First-principles data

formula & space group & system & functional & remark & result & observed \\
\hline
NaSrSb & F-43m & - & DFT (LDA) & doubtful & harmonic mean of the directional hole effective masses 3.473 m_0 & - \\
Na4HgSb2 & R-3m, rhombohedral & - & PET-OMAD-S+D3(BJ) (machine-learned potential) & - & average volume per atom 31 Å^3/atom & - \\
La2NiCu & Amm2, orthorhombic & - & DFT-PBEsol & without LO-TO splitting & highest phonon wavenumber at q = 0 (without LO–TO splitting) 152 cm-1 & - \\
In2S2Se & I41md, tetragonal & - & DFT-r2SCAN & - & a-axis length 7.402 Å; unit cell dimension c 11.41 Å; density 3.961 g/cc; average nearest-neighbour interatomic distance 2.489 Å; average distance from In to its 4 nearest neighbors 2.523 Å & - \\
Sr2ZnO2Br2 & C2/m, monoclinic & +0.5% biaxial strain in the (100) plane & DFT-HSE06 & - & calculated lowest direct bandgap 5.141 eV & - \\
NaAlVO4 & I-4, tetragonal & - & MACE-MPA-0 (machine-learned potential) & - & min. optical phonon freq. at Γ (imag. as negative) 118.4 cm-1 & - \\
Sc6In2GaS3 & C2/m, monoclinic & - & OFR2 & - & electronic density of states near the Fermi level (within about 0.4 eV) 0.471 states/eV per atom; mixing enthalpy with respect to R-3m Sc2InS and R-3m Sc2GaS 18.34 meV atom⁻¹ & - \\
BiSbSTe2 & Cm, monoclinic & -2% uniaxial strain along [010] & HSE06+D3(BJ) & - & calculated lowest direct bandgap 0.856 eV & - \\
Fe5NiGa2 & I4/mmm, tetragonal & -3% biaxial strain in the (100) plane & CHGNet 0.3.0 (machine-learned potential) & - & strain energy 13.44 meV atom⁻¹; ⟨σ∥⟩ (tension positive) -6.102 GPa & - \\
PbSn2Te2Se & C2 & - & PBE0+SOC & doubtful: it includes the strain energy of another functional's geometry & mixing enthalpy with respect to Immm PbSn2Te3 and Immm PbSn2Se3 -11.85 meV atom⁻¹ & - \\
VPt & P4/mmm, tetragonal & +2% biaxial strain in the (001) plane, other dimensions held & HSE12s+SOC & without LO-TO splitting & highest phonon wavenumber at q = 0 (without LO–TO splitting) 232 cm-1 & - \\
ZrRu4Ga3 & P4/mmm & - & DFT-PBEsol & - & min. optical phonon freq. at Γ (imag. as negative) 110.3 cm-1; phonon-induced electrical resistivity parallel to the basal plane at 300 K 17.46 uOhm cm; ρph(300 K) along c 19.26 uOhm cm; total EPC strength λ 0.322; electronic mean free path ℓ at 300 K 5.788 nm & - \\
LiCaScF6 & P3, trigonal & - & DFT-r2SCAN & - & min. optical phonon freq. at Γ (imag. as negative) 144.1 cm-1; ⟨ε∞⟩ 2.489; direction-averaged n(0) 1.578; birefringence (ne − no) 0.022 & - \\
Sn3ZnSeTe3 & Amm2, orthorhombic & - & DFT-r2SCAN & doubtful: the gap is so narrow that the bands may be crossed or inverted & calculated E_gap 0.1 eV & - \\
Sc4GeSe2O & P2/m, monoclinic & - & DFT-PBEsol & without LO-TO splitting & highest phonon wavenumber at q = 0 (without LO–TO splitting) 333 cm-1 & - \\
In2Al4P3Sb3 & P3m1, trigonal & - & DFT-HSE06 & - & calculated lowest direct bandgap 0.312 eV; harmonic mean of the directional hole effective masses 0.207 m_0 & - \\
In5N4P & R3m, rhombohedral & - & DFT-PBEsol & - & average volume per atom 17 Å^3/atom & - \\
Al4CS4 & Cmc21, orthorhombic & - & r2SCAN+rVV10 & - & harmonic mean of the directional hole effective masses 0.846 m_0 & - \\
MgCd3O4 & P-43m, cubic & - & DFT-HSE06 & - & calculated E_gap 1.8 eV & - \\
Na2InYIBr5 & P1, triclinic & - & DFT-PBEsol & - & calculated E_gap 2.9 eV & - \\
Pb2Sb2STe4 & R3m, rhombohedral & - & rVV10 & - & min. optical phonon freq. at Γ (imag. as negative) 19.00 cm-1 & - \\
Ca2PtSe & R-3m, rhombohedral & - & DFT-r2SCAN & - & min. optical phonon freq. at Γ (imag. as negative) 89.61 cm-1; mean κ_lat (T = 300 K) 2.434 W/(m·K); in-plane (⊥ c) lattice thermal conductivity at 300 K 2.340 W/(m·K); lattice thermal conductivity κL along c at 300 K 2.621 W/(m·K); Tr(κL)/3 at 300 K with zero isotopic mass variance 2.456 W/(m·K) & - \\
Rb3YI6 & R-3 & - & PET-MAD-S 1.6 (machine-learned potential) & - & bulk modulus B 10 GPa & - \\
NbPt2 & I4/mmm, tetragonal & - & SCAN & - & average volume per atom 16 Å^3/atom & NbPt2 (Immm): volume = 15.60 Å³/atom (diffraction) \\
Ba2ScTaO6 & C2/m, monoclinic & - & DFT-PBEsol & - & bulk modulus B 163 GPa & - \\
Zn5HgO6 & C2/m, monoclinic & - & sX-LDA & - & calculated E_gap 1.3 eV & - \\
CSi3 & P3m1 & - & WC & - & calculated E_gap 0.0 eV & - \\
Al2PAs & Pmc21 & at 2 GPa & DFT-PBEsol & - & min. optical phonon freq. at Γ (imag. as negative) 66.83 cm-1; mean κ_lat (T = 300 K) 36.47 W/(m·K); Tr(κL)/3 at 300 K with zero isotopic mass variance 36.47 W/(m·K) & - \\
ScPtCu & I4mm, tetragonal & - & PET-OMat-S (machine-learned potential) & - & Hill shear modulus 36.33 GPa; polycrystalline Young's modulus (Hill) 98.97 GPa; elastic stiffness c11 133.7 GPa; elastic stiffness c12 113.3 GPa; elastic stiffness c13 96.91 GPa; elastic stiffness c33 207.5 GPa & - \\
YAg2In4 & P4/mmm, tetragonal & on the lattice of ScAg2In4 & DFT-r2SCAN & - & average nearest-neighbour interatomic distance 2.879 Å; average nearest-neighbor distance at the 14-coordinate Y site 3.200 Å & - \\
Ta2NbIr & Fm-3m & - & DFT (LDA) & - & electronic density of states near the Fermi level (within about 0.2 eV) 0.448 states/eV per atom; avg. Fermi velocity vF 3.696 10⁵ m/s & - \\
BiTeS & P1, triclinic & - & DFT-PBEsol & - & density 6.691 g/cc; average nearest-neighbour interatomic distance 2.639 Å; average nearest-neighbor distance for sulfur atoms 2.521 Å; average nearest-neighbor distance for tellurium atoms 2.683 Å & - \\